DFT results

[SCAN+rVV10] CO2 in Cmce, at 0.5 GPa: mean atomic volume = 12.5 Å³ per atom [experiment: CO2 (Pa-3) at ambient pressure: volume 14.82 Å³/atom (150 K, diffraction)]
[PET-OMat-S (machine-learned potential)] tristrontium dinitride in #12, -3% uniaxial deformation along [100]: mean atomic volume = 22.2 Å³ per atom